Task: estimate the r2SCAN result for monoclinic Hf1 N6 Zr5 (C2/m) (+0.75% biaxial strain in the (010) plane).
Answer: cell volume per atom 12.1 Å³/atom

Task: estimate the PBE result for trigonal Ge1 Se1 Sn2 Te2 (P3m1) (+1.5% shear strain between [1-100] and [0001]) (remark: doubtful: the gap is so narrow that the bands may be inverted).
Answer: effective mass of electrons 0.14 m₀

Q: What does PBEsol give for PdFe (Pm-3m) (remark: not the ground state)?
A: The cell volume per atom is 13.5 Å³/atom.

Task: estimate the PBE result for HfNiSi4 (P2/c) (at 9 GPa).
Answer: density of electronic states g(E) within roughly 0.4 eV on either side of the Fermi level 0.374 states/eV per atom

Task: estimate the HSEsol result for a sheet of Bi2 Ge1 Se2 Te2.
Answer: calculated minimum vertical band gap 0.915 eV

Q: What does SCAN give for orthorhombic Ge1 Si1 (Imm2) (+1% biaxial strain in the (001) plane)?
A: The calculated Eg is 0.29 eV.
In the lab, Si0.5Ge0.5 (alloy, amorphous) shows an optical gap of 1.45 eV (film, hydrogenated a-Si,Ge:H, about 50 at.% Ge, glow discharge, Tauc plot).

Task: estimate the PBEsol result for α-quartz SiO2 (+1.5% biaxial strain in the (0001) plane).
Answer: strain energy Es 0.798 meV per atom and average in-plane stress (tensile positive) 1.046 GPa

Task: estimate the r2SCAN result for trigonal C2 Nb1 Si1 (P3m1) (+2.4% uniaxial strain along [0001]).
Answer: lattice parameter a 3.190 Å, lattice constant c 16.85 Å, mass density 4.864 g/cm³, average distance from each atom to its closest neighbor 1.983 Å, min. C–1NN distance 1.914 Å and longest C–X distance (X = first-shell neighbor) 2.223 Å

Task: estimate the SevenNet-0 (machine-learned potential) result for orthorhombic Hf1 O8 Sn3 (Cmmm).
Answer: cell volume per atom 12.6 Å³/atom

Task: estimate the r2SCAN result for monoclinic Fe2 Na3 Ni1 O6 (C2/m).
Answer: maximum local spin moment 3.930 μ_B

Task: estimate the PBE+D3 result for monoclinic Ag5 Cu2 In3 (Pm) (at 6 GPa).
Answer: density of electronic states g(E) within roughly 0.2 eV on either side of the Fermi level 0.310 states/eV per atom

Task: estimate the PBEsol result for trigonal Au3 I1 N1 Tl1 (P3m1) (remark: doubtful).
Answer: heat of formation 0.40 eV/atom

Task: estimate the PBE result for a sheet of Mo1 Re1 S4 (+0.8% biaxial strain in its plane).
Answer: work function Φ 4.43 eV

Task: estimate the PET-OMAD-S (machine-learned potential) result for tetragonal N1 W2 (I41/amd).
Answer: cell volume per atom 12.0 Å³/atom

Q: What does r2SCAN give for tetragonal Ca1 Ga1 O6 Sr1 Ta1 (I-4) (+2.4% biaxial strain in the (001) plane)?
A: The strain energy Es is 11.08 meV per atom and the average in-plane stress (tensile positive) is 6.179 GPa.

Task: estimate the PET-OMAD-S (machine-learned potential) result for cubic C1 N8 Si5 (F-43m).
Answer: cell volume per atom 7.7 Å³/atom

Q: What does AM05 give for VNbCSi (R3m)?
A: The density of electronic states g(E) within roughly 0.2 eV on either side of the Fermi level is 0.896 states/eV per atom and the avg. Fermi velocity vF is 3.499 10⁵ m/s.

Task: estimate the MACE-MPA-0 (machine-learned potential) result for tetragonal Cd1 Se2 Zn1 (I-42d).
Answer: cell volume per atom 26.8 Å³/atom

Q: What does PBEsol give for clinoenstatite (MgSiO3) (P21/c) (+1.2% uniaxial strain along [100])?
A: The calculated Eg is 4.62 eV.
In experiments on unstrained MgSiO3 (enstatite, Pbca), the band gap is 8.8 eV (300 K, normal-incidence specular reflectance).

Task: estimate the AM05 result for rhombohedral Au1 Pd1 (R-3m).
Answer: heat of formation -0.05 eV/atom

Q: What does r2SCAN give for GeTiO3 (Pm-3m)?
A: The heat of formation is -2.15 eV/atom.

Task: estimate the PBE result for GeSnO4 (Cmmm) (remark: doubtful).
Answer: static k value 14.6

Task: estimate the RPBE result for PdPtS2 (Pmm2) (remark: doubtful: it includes the strain energy of another functional's geometry).
Answer: heat of formation -0.30 eV/atom

Q: What does PBEsol give for MnFeCoNi9 (Amm2)?
A: The cell volume per atom is 10.6 Å³/atom.

Task: estimate the MACE-MPA-0 (machine-learned potential) result for rhombohedral Ni3 O6 Te1 (R3) (-2% biaxial strain in the (0001) plane).
Answer: strain energy Es 9.522 meV per atom and average in-plane stress (tensile positive) -7.262 GPa

Task: estimate the r2SCAN result for WRe (Cmmm) (-2% biaxial strain in the (100) plane).
Answer: cell volume per atom 15.1 Å³/atom

Q: What does PBE give for YGaN2 (P3m1)?
A: The mass density is 5.116 g/cm³, the average distance from each atom to its closest neighbor is 2.044 Å, the lattice parameter a is 3.561 Å, the lattice constant c is 5.517 Å and the mean distance d_avg of the 4 nearest atoms from the Y site is 2.216 Å.

Task: estimate the GFN1-xTB (tight binding) result for cubic GaP.
Answer: GH 38.93 GPa, E_VRH 98.24 GPa, elastic tensor component C11 105.2 GPa, elastic tensor component C12 50.47 GPa, elastic tensor component C44 49.28 GPa and Voigt-Reuss-Hill Poisson ratio ν_VRH 0.262
In the lab, GaP (F-43m) shows a shear modulus of 55.3 GPa (isotropic average of measured elastic constants), a Young's modulus of 140 GPa, a C11 of 140 GPa, a C12 of 62.5 GPa (cubic, single crystal), a C44 of 70.47 GPa (zincblende, single crystal, 300 K, n-type, 1-8e16 cm-3) and a Poisson's ratio of 0.307 (zincblende).

Task: estimate the PBE result for orthorhombic Au1 In1 Mg2 (Pmm2) (-2% biaxial strain in the (010) plane).
Answer: longest In–X distance (X = first-shell neighbor) 3.392 Å and perpendicular strain ε⊥ along the (010) normal 1.529 %

Task: estimate the HSE06@PBE result for corundum-type Mg4Ta2O9.
Answer: calculated Eg 6.18 eV

Q: What does PBE give for CsTlClF2 (Imm2)?
A: The heat of formation is -1.94 eV/atom.

Q: What does PBE give for orthorhombic Hf1 Pb2 Se6 Ti1 (Pmm2) (remark: doubtful: the gap is so narrow that the bands may be inverted)?
A: The hole conductivity effective mass (directional harmonic mean) is 0.470 m₀.